Computed values

When Hg1 Mn2 Te3 (space group No. 119) (no spin) is calculated with r²SCAN, the calculated VBM–CBM gap is 0.00 eV.

In experiments on Fe0.4Ni0.6 (alloy, Fm-3m), the saturation moment per atom is 1.5 μB (magnetisation). We ran PBEsol on Fe2Ni3 (space group I4/mmm) and found that its net magnetization is 1.52 μ_B/atom.

When ZrTaN2 (space group P-3m1) (on the lattice of ZrMoN2) is calculated with PBE, the mean density of states in a window of roughly ±0.2 eV centred on EF is 0.387 states/eV per atom and the mean Fermi speed is 5.188 10⁵ m/s.

We ran PBE+D4 on rock-salt LaAs (space group Fm-3m) and found that its modulus of rigidity (Hill average) is 43.95 GPa, its VRH Young's modulus is 109.2 GPa, its elastic tensor component C11 is 170.6 GPa, its elastic tensor component C12 is 20.39 GPa and its elastic tensor component C44 is 30.22 GPa.

We ran PBEsol on Al1 O6 Y3 (space group No. 146) (-0.8% biaxial strain in the (0001) plane) and found that its lattice strain Δd/d0 of the (0001) planes is 0.867 %.

We ran PBEsol on Ge13Si (space group R3m) (+3% biaxial strain in the (10-10) plane) and found that its average volume per atom is 23.6 A^3/atom.

When Co1 Fe1 Mn2 (space group No. 123) is calculated with MEAM (force field), the elastic tensor component C44 is 97.30 GPa and the ν_VRH is 0.352.

We ran MACE-MPA-0 (machine-learned potential) on Cd1 Hg1 S1 Te1 (space group No. 156) and found that its bulk modulus K is 38 GPa.

We ran PBEsol on Co1 Pt2 Ru1 Si4 (space group No. 6) (at 6 GPa) and found that its average volume per atom is 13.3 A^3/atom.

When Al1 La1 Se3 (space group No. 119) is calculated with r²SCAN (remark: doubtful: it includes the strain energy of another functional's geometry), the formation enthalpy is -1.53 eV per atom.

We ran LDA on Ge3 Si1 (space group No. 160) (-0.75% biaxial strain in the (0001) plane) and found that its strain energy Es is 1.482 meV/atom and its average in-plane stress (tensile positive) is -1.514 GPa.

When Al1 In1 N6 Sc4 (space group No. 12) is calculated with PBE, the bulk modulus K is 196 GPa.